1. Be₂CuGaS₄ (I4̄2m, No. 121): HSE12s atomic volume 16.4 Å3/atom
2. Ga4N2PAs (Cm): MACE-MPA-0 (machine-learned potential) atomic volume 16.7 Å3/atom
3. YClBr2 (C2/m): rVV10 atomic volume 33.3 Å3/atom
4. RhAsP (P2₁/c, No. 14): DFT (r2SCAN) atomic volume 16.3 Å3/atom
5. TaSiC₂ (Cm, No. 8): DFT (PBEsol) atomic volume 11.6 Å3/atom
6. LiBi (P4/mmm): DFT (PBEsol) atomic volume 23.1 Å3/atom
7. VMoB₂ (Pmc2₁, No. 26): DFT (PBEsol) atomic volume 9.6 Å3/atom
8. Hf₆MnVN₂ (Amm2, No. 38): SevenNet-0 (machine-learned potential) atomic volume 16.4 Å3/atom
9. LaYBC₂ (I4mm, No. 107): DFT (r2SCAN) atomic volume 15.9 Å3/atom
10. Mo₂SSeTe₂ (C2/m, No. 12): rev-vdW-DF2 atomic volume 22.2 Å3/atom
11. YCuOSe (P4/nmm, No. 129): DFT (r2SCAN) atomic volume 16.4 Å3/atom
12. VSnPtSe₆ (Cm, No. 8): r2SCAN+D3(BJ) atomic volume 22.4 Å3/atom
13. RbTlIn₂I₂Cl₂ (P2/m, No. 10): PET-MAD-S 1.6 (machine-learned potential) atomic volume 39.9 Å3/atom
14. Ba₂Pd₄As₂BiSb (Cmcm, No. 63): DFT (PBEsol) (remark: doubtful: it relaxed to a cell whose proportions differ from the given one's by over 8%) atomic volume 22.7 Å3/atom
15. SrCa₃Ru₂Ga₂ (Cm, No. 8): DFT (r2SCAN) atomic volume 29.8 Å3/atom
16. Sr₂ScTiO₆ (Fm3̄m, No. 225): DFT (r2SCAN) atomic volume 12.8 Å3/atom
17. A15 Nb₃Ga (Pm3̄n, No. 223): MS-B86bl atomic volume 17.1 Å3/atom; vs observed: volume = 17.21 Å³/atom (diffraction)
18. Ba₂Ga₃Al₄Ge (P4̄m2, No. 115): MACE-MPA-0 (machine-learned potential) atomic volume 23.2 Å3/atom
19. NaIrS₂ (P3̄m1, No. 164): DFT (r2SCAN) atomic volume 17.9 Å3/atom
20. ScGaIn₂N₄ (Pm, No. 6): DFT (PBEsol) atomic volume 14.0 Å3/atom
21. Cs₃K₃Te₂SSe₃ (R3, No. 146): SevenNet-0 (machine-learned potential) atomic volume 42.9 Å3/atom
22. Cs₂ScInO₄ (P2/m, No. 10): hybrid DFT (HSE06) atomic volume 16.6 Å3/atom
23. Ag3Zn6Ga2BO12 (I222): MACE-MPA-0 (machine-learned potential) atomic volume 12.4 Å3/atom
24. AgAlO₂ (I4̄2d, No. 122): PBEsol+D3 atomic volume 12.4 Å3/atom; vs observed: AgAlO2 (P63/mmc): volume = 11.09 Å³/atom (diffraction)
25. CoPt2Ni2 (R3m): DFT (r2SCAN) atomic volume 13.0 Å3/atom
26. PbO (P2₁2₁2₁, No. 19): r2SCAN+rVV10 atomic volume 18.9 Å3/atom; vs observed: PbO (P4/nmm): volume = 19.83 Å³/atom (295 K, diffraction)
27. CrFe2Rh (I4/mmm): DFT (PBEsol) (remark: doubtful) atomic volume 11.8 Å3/atom
28. Sc3Ga5N8 (I-4m2): DFT-LDA atomic volume 12.1 Å3/atom
29. SrPb₂Se₃ (C2/m, No. 12): HISS atomic volume 29.8 Å3/atom
30. Cu₁₀AlZn₃Ga₂ (Amm2, No. 38): DFT (PBEsol) atomic volume 12.3 Å3/atom
31. Ag₄Au₄Al (Cm, No. 8): hybrid DFT (HSE06) atomic volume 17.3 Å3/atom
32. MgZnSnHgTe₄ (C2, No. 5): PET-OMAD-S (machine-learned potential) atomic volume 35.0 Å3/atom